DFT results

* tetragonal W2Zr3 (space group No. 139): PBEsol volume 19.1 Å³/atom
* VWZn (space group P3m1), +2% biaxial strain in the (11-20) plane, other dimensions held: BEEF-vdW calculated band gap 0.00 eV
* CrPt5 (space group P4/mmm), +0.5% biaxial strain in the (001) plane: PBEsol+DMFT largest lasting moment of a d shell in the paramagnet 1.270 μB, largest instantaneous moment of a d shell 2.432 μB, mass enhancement of the quasiparticles 1.455
* tetragonal Pt3Sb4Sr2Zr (space group No. 115), -1.2% biaxial strain in the (001) plane: LDA+SOC density of states within about 0.2 eV of the Fermi level 0.454 states/eV per atom, energy relative to the unstrained cell 2.108 meV/atom, mean in-plane stress, positive in tension -1.170 GPa
* trigonal Pt2Se5Te3Ti2 (space group No. 156): LDA density of states within about 0.4 eV of the Fermi level 0.537 states/eV per atom
* Ba2CdWO6 (space group Fm-3m), on the lattice of Ba2ZnWO6: PBEsol bulk modulus 206 GPa
* rhombohedral Al2MnO6Pb (space group No. 146): r²SCAN (remark: not the ground state) volume 10.3 Å³/atom
* orthorhombic CuFO2 (space group No. 20), -1% biaxial strain in the (001) plane: vdW-DF-C09 density of states within about 0.2 eV of the Fermi level 0.223 states/eV per atom, energy relative to the unstrained cell 0.876 meV/atom, mean in-plane stress, positive in tension -1.396 GPa
* tetragonal GePd2 (space group No. 129), +1.2% biaxial strain in the (001) plane: PBEsol calculated band gap 0.00 eV
* Ti3InN (space group Pm-3m): r²SCAN lattice constant a 4.188 Å, density 6.160 g/cm³, mean distance to the nearest neighbour 2.267 Å, shortest distance from Ti to its first shell of neighbours 2.094 Å, longest distance from Ti to its first shell of neighbours 2.094 Å [lab value: a = 4.19 Å (powder), density 6.15 g/cm³ (cubic, X-ray density)]
* rhombohedral CdLa2MnO6 (space group No. 148), on the lattice of MgLa2MnO6: HSE06 calculated band gap 3.88 eV
* orthorhombic CoPt2W (space group No. 63): MS1 magnetic moment 0.34 μB/atom